M11 run on MoN2 (P-6m2), +1.5% biaxial strain in the (0001) plane finished: calculated bandgap = 4.93 eV
DD-r2SCANH+SOC run on cubic Cs2HfBr6 finished: calculated bandgap = 5.81 eV
HSE06 hybrid DFT run on ordered Ga0.75Al0.25N (P-43m), +1.6% uniaxial strain along [001] finished: calculated bandgap = 3.57 eV [experimental value: Ga0.75Al0.25N (alloy): optical gap = 4.2 eV (film, nanostructure, 10 K, approximate absorption edge, waveguide layer in GaN quantum dot heterostructure, photoluminescence excitation)]
TASK run on CaCu2GeS4 (I222) finished: calculated bandgap = 1.96 eV
DFT-LDA run on YCuOSe (P4/nmm), at 7.5 GPa finished: calculated bandgap = 1.47 eV [experimental value: YCuOSe (P4/nmm) at ambient pressure: optical gap = 2.58 eV (polycrystal, bulk)]
optB88-vdW run on H6O2ICl (R3m) (remark: doubtful: it relaxed to a cell whose proportions differ from the given one's by over 8%) finished: calculated bandgap = 4.80 eV
r2SCANh run on ordered AlAs0.875Sb0.125 (P-4m2) finished: calculated bandgap = 1.87 eV
HSE06 hybrid DFT run on TaNb2 (Cmmm) finished: calculated bandgap = 0.00 eV
DFT (PBEsol) run on cotunnite-type PbBr2, at 4 GPa finished: calculated bandgap = 2.91 eV [experimental value: PbBr2 (Pnma) at ambient pressure: band gap = 4.1 eV (8 K, two-photon excitation spectroscopy)]
mBJ run on MgZn3S2Te2 (Pm) finished: calculated bandgap = 1.99 eV
HSE06 hybrid DFT run on Ba6STeSe4 (C2/m) finished: calculated bandgap = 2.72 eV
rVV10 run on LaHBrI (R3m), at 1 GPa finished: calculated bandgap = 3.04 eV
AM05 run on Ba4Hf3TiO12 (Amm2) finished: calculated bandgap = 2.92 eV
DFT (PBEsol) run on NaIrSeS (Cm) finished: calculated bandgap = 0.77 eV
DFT-LDA run on TbOs2Si2 (I4/mmm) finished: calculated bandgap = 0.00 eV
PBEsol+D3 run on KRbCl2F2 (Cmcm) finished: calculated bandgap = 2.75 eV
r2SCAN meta-GGA run on Ba3SrNb2O9 (P-3m1), +1% uniaxial strain along [11-20] finished: calculated bandgap = 3.42 eV
HISS run on VRu2Si (Fm-3m), at 7.5 GPa (remark: not the ground state) finished: calculated bandgap = 0.00 eV
TM run on LuSbI6 (C2), +2% biaxial strain in the (001) plane finished: calculated bandgap = 2.52 eV
HSE06 hybrid DFT run on GaAlS3 (Cc), +1.5% uniaxial strain along [001] finished: calculated bandgap = 3.32 eV
AM05 run on Re3Si4 (I4/mmm), at 8 GPa finished: calculated bandgap = 0.00 eV
HSE06 hybrid DFT run on NiAlGe (F-43m), +0.8% uniaxial strain along [110] finished: calculated bandgap = 0.00 eV
optB88-vdW run on SrV2O6 (C2/m), at 4 GPa finished: calculated bandgap = 2.17 eV
HSE06 hybrid DFT run on Cd2Zn3S2Te3 (R3m), +1.6% biaxial strain in the (0001) plane finished: calculated bandgap = 1.06 eV